Simulation summary

L12 ScAl$_3$, at 10 GPa
functional: LAK
cell volume per atom: 16 Å^3/atom

hexagonal La$_2$O$_2$S, +3% isotropic strain within the (0001) plane
functional: r2SCAN
cell volume per atom: 20 Å^3/atom
observed: unstrained La2O2S (P-3m1): volume = 19.70 Å³/atom (diffraction)

HfZrC2 (P4/mmm)
functional: revPBE
cell volume per atom: 13 Å^3/atom

NaYSe$_2$ (R-3m)
functional: LAK
cell volume per atom: 26 Å^3/atom

ScAlN2 (P3m1)
functional: PBEsol
cell volume per atom: 12 Å^3/atom

ScTiN$_2$ (P4/mmm)
functional: PET-OMAD-S (machine-learned potential)
cell volume per atom: 10 Å^3/atom

YAlN$_2$ (P3m1), +1% isotropic strain within the (0001) plane
functional: PET-OMat-S (machine-learned potential)
cell volume per atom: 15 Å^3/atom

YTiGa (P4/nmm)
functional: PBEsol
cell volume per atom: 21 Å^3/atom

InScN$_2$ (P-4m2)
functional: LDA
cell volume per atom: 14 Å^3/atom

TiAl (P-6m2), 1 + 1 superlattice
functional: r2SCAN
remark: doubtful
cell volume per atom: 17 Å^3/atom

rock-salt NbC (Fm-3m), at 2 GPa
functional: PET-OMAD-S (machine-learned potential)
cell volume per atom: 11 Å^3/atom
observed: NbC (Fm-3m) at ambient pressure: volume = 11.16 Å³/atom (diffraction)

Ta (Im-3m), +1% isotropic strain within the (001) plane
functional: optB88-vdW
cell volume per atom: 18 Å^3/atom
observed: unstrained Ta (Im-3m): volume = 18.06 Å³/atom (diffraction)

rock-salt HfC (Fm-3m)
functional: r2SCAN
cell volume per atom: 12 Å^3/atom

WMoN$_2$ (P-6m2)
functional: PBEsol
cell volume per atom: 10 Å^3/atom

LiTiTe$_2$ (P-3m1)
functional: PBEsol
cell volume per atom: 22 Å^3/atom

ScYN$_2$ (P4/nmm)
functional: MACE-MPA-0 (machine-learned potential)
cell volume per atom: 13 Å^3/atom

C1 Mo1 N2 Ta2 (Amm2, orthorhombic)
functional: PBE
cell volume per atom: 11 Å^3/atom

cubic AlSb
functional: r2SCAN
cell volume per atom: 29 Å^3/atom
observed: volume = 28.86 Å³/atom (diffraction)

alpha-B (R-3m), -2% isotropic strain within the (0001) plane
functional: PBEsol
cell volume per atom: 7 Å^3/atom
observed: unstrained B (R-3m): volume = 7.32 Å³/atom (diffraction)

BeTe (F-43m), at 1.5 GPa
functional: PBEsol
cell volume per atom: 22 Å^3/atom

Mg$_3$ZnO$_4$ (P4/mmm)
functional: PW91
cell volume per atom: 10 Å^3/atom

PtAu (P4/mmm)
functional: r2SCAN
cell volume per atom: 16 Å^3/atom

w-InN
functional: TPSS
cell volume per atom: 16 Å^3/atom
observed: volume = 15.39 Å³/atom (diffraction)

Ge$_2$Si (I4$_1$/amd), +1% isotropic strain within the (001) plane
functional: GFN1-xTB (tight binding)
cell volume per atom: 24 Å^3/atom